First-principles data

Calculations on orthorhombic Cl1 Cs1 O3 (space group Pnma) (+3.6% biaxial (001) strain at constant perpendicular cell length) with PBEsol yield an effective mass of electrons of 2.26 m₀. With WC, we obtain for orthorhombic RhIr2NbO8 (rhodium iridium niobium oxide) (space group Imm2) (remark: doubtful: it includes the strain energy of another functional's geometry) a heat of formation of -1.3 eV atom⁻¹. With rev-vdW-DF2, we obtain for rhombohedral As1 I3 (space group R-3) (pressure: 2 GPa) a lowest zone-center optical phonon frequency (negative if imaginary) of 48.22 1/cm. Calculations on trigonal Mg1 Pb1 Se1 Te1 (space group P3m1) with PET-OMat-S (machine-learned potential) yield a lowest zone-center optical phonon frequency (negative if imaginary) of 30.10 1/cm. With WC, we obtain for monoclinic PtPd4CoSi3 (platinum palladium cobalt silicide) (space group Pm) (strained +4.5% in shear between [001] and [010]) an average DOS within approximately ±0.2 eV of the Fermi level of 0.461 states/eV per atom, a near-E_F spin polarization of -41.66 % and a largest atomic spin magnetic moment of 0.880 Bohr magnetons. Calculations on Cd3ZnTe2Se2 (space group Amm2) with HSE06@PBE yield a calculated lowest direct bandgap of 1.176 eV. With PBE, we obtain for hexagonal Ge1 O4 Si1 (space group P63) (pressure: 3 GPa) a hole conductivity effective mass (directional harmonic mean) of 2.115 m₀. Calculations on 4H-Ge with PBE yield an a-axis length of 4.073 Å, a unit-cell edge length c of 13.35 Å, a ρ_calc of 5.031 g cm⁻³, an average nearest-neighbor distance of 2.492 Å, a shortest center-to-vertex distance in the Ge coordination polyhedron of 2.488 Å and a d_max from Ge to its first coordination shell of 2.513 Å. In experiments on Ge (P63/mmc), a = 3.99, c = 13.107 Å (4-layer polytype, powder X-ray diffraction refinement). In experiments on Ge (diamond cubic, Fd-3m), the density is 5.36 g/cm³. Calculations on tetragonal Ba6 Ge1 O10 Si1 (space group I-42m) (+1% biaxial strain parallel to (110)) with rigid-ion Morse (force field) yield an E_strain of 1.292 meV atom⁻¹ and a half-trace of the in-plane stress tensor (compression negative) of 1.175 GPa. With MACE-MPA-0 (machine-learned potential), we obtain for monoclinic C1 N1 Ta2 W2 (space group P2/m) (uniaxial [100] strain of -1.5%) a V/N of 13 Å³ per atom. Calculations on trigonal Mg3Zn2CdO6 (magnesium zinc cadmium oxide) (space group P31m) with PBEsol (remark: doubtful) yield a hole conductivity effective mass (directional harmonic mean) of 0.696 m₀. With PBE, we obtain for vacancy-ordered double perovskite K2HfCl6 a ρ_calc of 2.917 g cm⁻³, an average nearest-neighbor distance of 2.714 Å, an a-axis length of 10.22 Å and an average distance from the K site to its 12 nearest neighbors of 3.616 Å. In the lab, it shows a = 10.036 Å (K2PtCl6 type). With HSE06, we obtain for monoclinic HgP4 (mercury phosphide) (space group P21/c) a calculated lowest direct bandgap of 1.296 eV. Calculations on tetragonal Br2 Cs1 I1 Pb1 (space group P4/mmm) (-0.8% biaxial strain parallel to (100)) with GW (G0W0@PBE) yield a calculated lowest direct bandgap of 2.008 eV. With PBE, we obtain for Sc3InAlN5 (space group R3m) (+1% uniaxial strain along [1-100]) a calculated lowest direct bandgap of 1.630 eV. With MACE-MPA-0 (machine-learned potential), we obtain for rhombohedral Ge1 Sb2 Te4 (space group R-3m) (+1% biaxial strain parallel to (0001)) a V/N of 31 Å³ per atom. Calculations on a sheet of SnS2 (+1% uniaxial strain along a shortest lattice vector) with PBEsol yield an average nearest-neighbor distance of 2.562 Å, a separation of the outermost nuclei along the surface normal of 2.939 Å, a shortest center-to-vertex distance in the Sn coordination polyhedron of 2.562 Å, a d_max from Sn to its first coordination shell of 2.576 Å and a lateral strain ε_lat (in-plane) of -0.242 %. Calculations on rhombohedral Al5 As3 Sb2 (space group R3m) with MACE-MPA-0+D3(BJ) (machine-learned potential) yield a heat of formation of -0.3 eV atom⁻¹. With PBEsol, we obtain for rhombohedral GaP (gallium phosphide) (space group R-3m) (remark: doubtful) an ε_s of 14. Experiment gives GaP (zincblende, F-43m) a static permittivity of 11.1 (300 K). With optB86b-vdW, we obtain for eskolaite (Cr2O3) (remark: not the ground state) a magnetization M of 1.2 μB per atom. Calculations on monoclinic TiNbVN3 (titanium niobium vanadium nitride) (space group C2/m) with PBE yield an average DOS within approximately ±0.4 eV of the Fermi level of 0.540 states/eV per atom and an energy per atom referenced to the Imm2 atomic arrangement of -4.147 meV atom⁻¹. Calculations on orthorhombic Ti2CoNiGe2 (titanium cobalt nickel germanide) (space group Pmn21) (-1.2% biaxial strain parallel to (001)) with PBE yield an a-axis length of 3.720 Å, a b lattice parameter of 6.180 Å, a unit-cell edge length c of 7.187 Å, a ρ_calc of 7.209 g cm⁻³, an average nearest-neighbor distance of 2.440 Å and a shortest center-to-vertex distance in the Co coordination polyhedron of 2.354 Å. With PBEsol, we obtain for FeAl2 (space group I4/mmm) (on the lattice of RuAl2) an average nearest-neighbor distance of 2.564 Å and an average distance from the Fe site to its 14 nearest neighbors of 2.773 Å. With optB88-vdW, we obtain for orthorhombic WIrO4 (tungsten iridium oxide) (space group Cmmm) ([010] axis strained by -2.4%, remaining dimensions unchanged) a calculated E_gap of 0.0 eV.